First-principles data

GGA-PBEsol predicts that MnPd₅Bi (P4/mmm, #123) (spins parallel) has a volume of 17 Å³/atom.
HSE predicts that pyrite-type ZnO₂ (+3% uniaxial strain along [111]) has a calculated band gap of 4.3 eV. Measurements on ZnO2 (Pa-3) find a band gap of 4.6 eV (nanostructure, optical absorption).
DFT-LDA gives PdGeS₄ (P2/m, #10) (remark: doubtful: it relaxed to a cell whose proportions differ from the given one's by over 8%) a formation energy of -0.5 eV/atom.
GGA-PBEsol predicts that Au8Ag (I4/mmm) has a formation energy of 0.0 eV/atom.
HSE gives AlB2-type WB₂ an elastic Debye temperature of 589.0 K.
r²SCAN predicts that In₂Zr₂Se₃S₃ (Pm, #6) has a calculated band gap of 0.0 eV.
GGA-PBEsol predicts that ordered Mo₀.₅W₀.₅N (P6̄m2, #187) has a density of states within about 0.4 eV of the Fermi level of 0.542 states/eV per atom.
GGA-PBEsol gives Cu₂CdHfSe₄ (I4̄2m, #121) (+1% uniaxial strain along [001], other dimensions held) an energy relative to the unstrained cell of 0.357 meV/atom and a uniaxial stress, positive in tension of 0.818 GPa.